{"compound": "RhBa₃C₃N₃", "space_group": "#176", "system": "-1.6% uniaxial strain along [11-20]", "method": "DFT-PBEsol", "theoretical E_g [eV]": 0.52}
{"compound": "Sn₂As₂Te₅", "space_group": "#164", "system": "-1% biaxial strain in the (0001) plane", "method": "DFT-HSE06", "remark": "doubtful", "theoretical E_g [eV]": 0.30}
{"compound": "Al₂HgPo₄", "space_group": "#82", "system": "+1% biaxial strain in the (001) plane", "method": "DFT-HSE06", "theoretical E_g [eV]": 0.85}
{"compound": "α-Al₄SiC₄", "system": "+1% uniaxial strain along [0001]", "method": "r2SCANh", "theoretical E_g [eV]": 2.01, "experiment": "unstrained Al4SiC4 (hexagonal, P63mc): band gap = 2.4 eV (single crystal, UV-Vis-NIR transmittance)"}
{"compound": "BaCaAg2As2", "space_group": "P-3m1", "system": "-1.5% uniaxial strain along [11-20]", "method": "evGW0@r2SCAN", "remark": "doubtful", "theoretical E_g [eV]": 0.27}
{"compound": "InCd₄Ba₂Si₃", "space_group": "#115", "method": "DFT-r2SCAN", "theoretical E_g [eV]": 0.00}
{"compound": "C10H8BCl2N2", "space_group": "P-1", "method": "HSE06+D3", "theoretical E_g [eV]": 0.34}
{"compound": "digallium tetrabromide", "space_group": "#12", "method": "GW (G₀W₀@r2SCAN)", "theoretical E_g [eV]": 4.44}